{"formula": "CaF2", "sg": "Fm-3m, no. 225", "xc": "PBE0@PBE", "calculated lowest direct band-gap energy E_dir [eV]": 10.27, "experiment": "smallest direct gap 12.1 eV (far-UV reflectance)"}
{"formula": "In4Se3S", "case": "two-dimensional (2D) nanosheet", "xc": "r2SCAN", "calculated lowest direct band-gap energy E_dir [eV]": 2.067}
{"formula": "WMoS4", "sg": "P-6m2", "case": "+1.5% biaxial strain in the (0001) plane, other dimensions held", "xc": "PBE0@PBE", "calculated lowest direct band-gap energy E_dir [eV]": 2.736, "experiment": "unstrained Mo0.5W0.5S2 (alloy, 2H, P63/mmc): smallest direct gap 1.94 eV (80 K, reflectance spectroscopy)"}
{"formula": "NaCO2", "sg": "P21/c", "case": "-1% uniaxial strain along [010]", "xc": "PBEsol", "calculated lowest direct band-gap energy E_dir [eV]": 3.436}
{"formula": "YSc3AlN5", "sg": "Cm, no. 8", "xc": "vdW-DF", "calculated lowest direct band-gap energy E_dir [eV]": 1.403}
{"formula": "Na2LiClBr2", "sg": "P3m1, no. 156", "case": "-1% biaxial strain in the (0001) plane", "xc": "GLLB-SC", "calculated lowest direct band-gap energy E_dir [eV]": 7.918}
{"formula": "Sc2AlBiO6", "sg": "R3, no. 146", "case": "-1% biaxial strain in the (0001) plane", "xc": "HSEsol", "calculated lowest direct band-gap energy E_dir [eV]": 3.990}
{"formula": "CdZnS2", "sg": "P3m1, no. 156", "case": "+1.2% biaxial strain in the (10-10) plane", "xc": "PBE0@PBE", "calculated lowest direct band-gap energy E_dir [eV]": 2.796}
{"formula": "Al3AsSb2", "sg": "P3m1", "xc": "GW (G₀W₀@PBE)", "calculated lowest direct band-gap energy E_dir [eV]": 1.129}
{"formula": "K2NaAlF6", "sg": "Fm-3m", "xc": "HSE06@PBE", "calculated lowest direct band-gap energy E_dir [eV]": 9.405}
{"formula": "MgZnAsCl", "sg": "P3m1", "case": "at 3 GPa", "xc": "HSE06", "calculated lowest direct band-gap energy E_dir [eV]": 0.576}
{"formula": "ScAlN2", "sg": "P3m1, no. 156", "xc": "PBE0", "calculated lowest direct band-gap energy E_dir [eV]": 5.099}